With r2SCAN, we obtain for FePtB$_2$ (Amm2) (at the lattice parameters of FeNiB$_2$) a calculated energy band gap of 0.0 eV.
Calculations on SbInNi$_2$O$_6$ (R3) (+3% equibiaxial strain in (0001)) with HSE03 yield a calculated energy band gap of 2.2 eV.
Calculations on Sn2SbAuSe5 (P3m1) with r2SCAN yield a calculated energy band gap of 0.0 eV.
Calculations on SnF4 (I4/mmm) with HSEsol yield a calculated energy band gap of 5.1 eV.
With HSE06@PBE, we obtain for Cs$_4$RbF$_5$ (C2/m) a calculated minimum direct band gap of 7.501 eV.
Calculations on Sn$_5$GeSi$_4$ (Imm2) with PET-OMat-S (machine-learned potential) yield a Debye temperature from elastic constants of 293.4 K.
Calculations on CrB-type calcium monosilicide (under 8 GPa pressure) with PBE (remark: doubtful) yield a mean carrier speed at the Fermi energy of 3.420 10⁵ m/s.
Calculations on Pb$_3$Si$_3$WO$_{12}$ (R3) with PBEsol (remark: doubtful) yield a harmonic average of the effective mass of holes over crystal directions of 3.617 m₀.
With HSE06@PBE, we obtain for zinc blende SnSi (-3% equibiaxial strain in (111)) a calculated minimum direct band gap of 1.348 eV.
Calculations on ZrPt$_3$Se$_8$ (P2/m) (+0.8% equibiaxial strain in (001)) with r2SCAN yield a mean density of states in a window of roughly ±0.4 eV centred on E$_F$ of 0.210 states/eV per atom.
Calculations on TaP (I41md) (-1.6% uniaxial strain along [100]) with PBEsol yield a volume per atom of 15 Å^3/atom.
With optB88-vdW, we obtain for YSc$_2$In$_2$N$_5$ (Imm2) (remark: doubtful: it includes the strain energy of another functional's geometry) a formation enthalpy of -1.3 eV/atom.
Calculations on ScNbO4 (Pmn21) with r2SCAN0 yield a calculated minimum direct band gap of 5.009 eV. Experimentally, ScNbO4 (P2/c) has an optical gap of 4.8 eV (from a fit with excitons, not a Tauc plot, at room temperature, by diffuse reflectance, on a powder).
Calculations on willemite-II silicon nitride with LDA (remark: doubtful: it includes the strain energy of another functional's geometry) yield a relative total energy (P63/m phase taken as zero) of 78.40 meV atom⁻¹.
With PET-OMAD-S (machine-learned potential), we obtain for rutile-type tungsten dioxide a volume per atom of 11 Å^3/atom. As measured, WO2 (P21/c) has a volume of 11.09 Å³/atom (diffraction).
With SevenNet-l3i5+D3(BJ) (machine-learned potential), we obtain for selenium (P3$_1$21) (under 1.5 GPa pressure) (remark: without LO-TO splitting) a highest optical phonon frequency at Γ of 221 cm^-1. As measured, Se (trigonal, P3121) at ambient pressure has a highest zone-centre phonon of 237 cm⁻¹ (A1 Raman).
Calculations on Ba2ZrTiO6 (Pmm2) with PW91 yield an electron effective mass m* of 0.78 m₀.
With PBEsol, we obtain for Zr$_2$NbN$_3$ (P$\bar{3}$m1) a volume per atom of 11 Å^3/atom.
With PBE+U, we obtain for Eu$_3$Pd$_{12}$Ag$_8$P$_6$ (Fm$\bar{3}$m) an a of 12.72 angstrom.
Calculations on a 2D form of carbon (uniaxial strain of +1.5% parallel to the shortest primitive vector) with PBE (remark: doubtful) yield a work function φ of 4.5 eV.
With vdW-DF, we obtain for LiV$_2$O$_4$ (P2$_1$/m) a magnetic moment of 0.4 μ_B/atom.
With MACE-MPA-0+D3(BJ) (machine-learned potential), we obtain for HfSi$_5$N$_8$ (R$\bar{3}$m) a polycrystalline shear modulus in the Voigt-Reuss-Hill approximation of 216.5 GPa, a modulus of elasticity (Hill average) of 518.0 GPa, a second-order elastic constant C$_{11}$ of 591.6 GPa, a second-order elastic constant C$_{12}$ of 139.0 GPa, a second-order elastic constant C$_{13}$ of 120.4 GPa and a second-order elastic constant C$_{33}$ of 615.1 GPa.
Calculations on a 2D form of tin diselenide (in-plane strain: -1.5%, biaxial) with PBEsol (remark: without LO-TO splitting) yield a highest optical phonon frequency at Γ of 267 cm^-1.
With MACE-MPA-0 (machine-learned potential), we obtain for rock salt aluminum nitride a bulk modulus B$_0$ of 249 GPa. Experimentally, it has a bulk modulus of 295 GPa (powder, diamond anvil cell equation of state).
With rev-vdW-DF2, we obtain for beta′-TaRu (input structure in space group P4/mmm) a mean density of states in a window of roughly ±0.2 eV centred on E$_F$ of 0.991 states/eV per atom and a mean carrier speed at the Fermi energy of 4.906 10⁵ m/s.
Calculations on a 2D form of BiSbTe$_3$ (+1.5% in-plane uniaxial strain perpendicular to the shortest lattice vector) with PBEsol yield an a of 4.261 angstrom, a unit-cell parameter b of 7.550 angstrom, an average nearest-neighbor distance of 3.023 angstrom, a thickness t measured between outermost atomic centres of 7.412 angstrom, a minimum first-shell coordination distance d$_{min}$ of Te of 2.963 angstrom and a distance from tellurium to the furthest atom in its first coordination sphere of 3.205 angstrom.
With PBE, we obtain for Y$_2$CoNi$_5$ (R3m) an a of 4.953 angstrom and a lattice constant c of 48.65 angstrom.
Calculations on NiZnTi$_2$O$_6$ (R3) (-3% [1$\bar{1}$00] uniaxial strain) with PBEsol yield an a of 4.939 angstrom, a lattice constant c of 13.82 angstrom, a theoretical density of 5.279 g/cm³, an average nearest-neighbor distance of 1.892 angstrom, a minimum first-shell coordination distance d$_{min}$ of Zn of 1.996 angstrom and a distance from zinc to the furthest atom in its first coordination sphere of 2.236 angstrom.
With PBE+D3(BJ), we obtain for 2H-tungsten diselenide (-3.6% [0001] uniaxial strain) a calculated minimum direct band gap of 1.469 eV. As measured, unstrained WSe2 (2H, P63/mmc) has a smallest direct gap of 1.71 eV (77 K, A exciton transition energy, exciton binding not added).
With LDA, we obtain for Pb2TiMoO6 (Fm-3m) (remark: doubtful) a largest atomic spin magnetic moment of 0.000 Bohr magnetons.
With r2SCAN, we obtain for HfZrN$_2$ (P3m1) a mean density of states in a window of roughly ±0.4 eV centred on E$_F$ of 0.308 states/eV per atom.
With PBE, we obtain for B1 hafnium carbide (-1.6% equibiaxial strain in (001)) (remark: without LO-TO splitting) a highest optical phonon frequency at Γ of 473 cm^-1.